Simulation summary

NbVAu10 (C2/m) by AM05 (remark: not the ground state; doubtful: the run may have ended in a false, metastable or unconverged electronic or spin state) → magnetization M 0.23 μB/atom
SnPt4S7Se3 (P3m1), substitutional bismuth impurity at the platinum site (BiPt) (site 3 of 4), 1 in 12 by rev-vdW-DF2 → DOS near EF (about ±0.4 eV) 0.182 states/eV per atom
Rb2GeClBr3 (Immm) by PBEsol+D3(BJ) → theoretical Eg 1.23 eV
yttrium tribromide (YBr3) (R-3), nanosheet, 1 layer by HISS (remark: doubtful) → directionally averaged hole effective mass (harmonic mean) 1.336 m₀
2H-tantalum disulphide, substitutional phosphorus impurity at the sulfur site (PS), 1 in 16 by r2SCAN+rVV10 (remark: doubtful: the cells may differ in a second way, such as a distortion that only some of them made, so their differences needn't come from the stated change) → energy of substitution 2.10 eV
ThPbI5Br (Cc), substitutional tantalum impurity at the thorium site (TaTh), 1 in 4 by r2SCANh → theoretical largest gap near EF 1.271 eV, theoretical electronic gap between occupied and empty levels 1.271 eV, net spin magnetisation per cell 1 μB, largest local magnetic moment (spin contribution) 0.723 μB
Ca2Ag4ZnGa3 (P-4m2), neutral Ag vacancy (site 3 of 3), 30-atom cell, from the pure elements by PET-OMAD-S (machine-learned potential) → E_f 0.62 eV
PdNiIn4 (Fmmm), substitutional magnesium impurity at the indium site (MgIn), 1 in 16 by r²SCAN → DOS near EF (about ±0.4 eV) 0.422 states/eV per atom
CaY8 (I4/mmm), neutral nitrogen interstitial (N_i), 27-atom cell by PBEsol → DOS near EF (about ±0.4 eV) 1.469 states/eV per atom
MoAl5 (R-3c), substitutional indium impurity at the molybdenum site (InMo), 1 in 8 by rev-vdW-DF2 (remark: doubtful: it includes the strain energy of another functional's geometry) → energy of substitution 3.67 eV
silver tetraiodomercurate(II) (Ag2HgI4) (I-42m) by GAM → theoretical Eg (direct) 1.484 eV; vs experiment: Ag2HgI4 (I-4): band gap 2.45 eV (nanostructure, diffuse reflectance)
NiPdAuZn3 (I4/mmm) by PBEsol → ΔHf -0.35 eV atom⁻¹
AuIn2Sn2Sb(11-20) slab (R-3m), 10.7 Å film by PBEsol (remark: doubtful) → DOS near EF (about ±0.2 eV) 0.534 states/eV per atom
PdNiSn4(010) slab (P21/c), 10.4 Å film by LDA → work function 4.45 eV
Hf3PtSe8 (C2/m) by r2SCAN+D3(BJ) → directionally averaged hole effective mass (harmonic mean) 0.371 m₀
CaHf4S8 (R-3m), substitutional zirconium impurity at the hafnium site (ZrHf) (site 1 of 2), 1 in 8 by r2SCAN+rVV10 → energy of substitution -0.18 eV
Fe5B2(100) slab (Cmmm), 7.2 Å film by HSE06 → theoretical Eg 0.00 eV
InGaBP3(010) slab (Cm), 3.7 Å film by PBEsol → surface energy 0.61 J m-2
SnGeBi2Se5 (Cm), (010) surface, 5.8 Å film by PET-OMAD-S (machine-learned potential) → surface energy 0.13 J m-2
Pb5SnSe6 (P-3m1), neutral Pb vacancy (site 2 of 3), 36-atom cell by PBEsol (remark: doubtful: the moment doesn't fit the electron count, so bands are partly filled on this k-mesh) → net spin magnetisation per cell 1.683 μB, largest local magnetic moment (spin contribution) 0.071 μB
Cd4SeTe3 (Pc), Bi substituting for Te (site 2 of 3), 1 in 12 by HSE06 (remark: doubtful) → theoretical largest gap near EF 0.385 eV, net spin magnetisation per cell 1 μB, largest local magnetic moment (spin contribution) 0.307 μB
MgCo2P2 (Fmmm) by HSE06 → DOS near EF (about ±0.4 eV) 0.337 states/eV per atom
AuCu2Sn3 (P-3m1) by PET-MAD-S 1.6 (machine-learned potential) (remark: without LO-TO splitting) → highest-frequency Γ mode without LO–TO splitting 225 cm^-1
Ni3Fe(11-20) slab (R-3m), 7.4 Å film by r²SCAN → work function 4.14 eV
Ir8SiO15 (P1), far pair by SG4 (remark: doubtful: it includes the strain energy of another functional's geometry) → energy change ΔE on forming the pair from isolated defects -0.458 eV
hP12-tungsten diboride by r2SCAN-L → DOS near EF (about ±0.4 eV) 0.270 states/eV per atom
K3Sb2(110) slab (C2/c), 12.9 Å film by HSE06 → DOS near EF (about ±0.2 eV) 0.532 states/eV per atom
K3OBr(100) slab (P4/mbm), 10.9 Å film by r2SCAN+D3(BJ)-ATM → electron affinity 0.64 eV
wurtzite aluminum monophosphide(11-20) slab (P63mc), 11.6 Å film by r²SCAN → mean nearest-neighbor separation 2.332 Å, film thickness t from the outermost nuclear positions 9.956 Å, min. internuclear distance 2.289 Å
HfZr2S2Te2Se2 (Cm) by HSE12s → DOS near EF (about ±0.4 eV) 0.118 states/eV per atom
CaPd2NiGa4(10-10) slab (R-3m), 3.6 Å film by PBEsol → work function 4.13 eV
Ru2PtCuAl2(010) slab (Cmmm), 12.6 Å film by PBEsol → surface energy 2.54 J m-2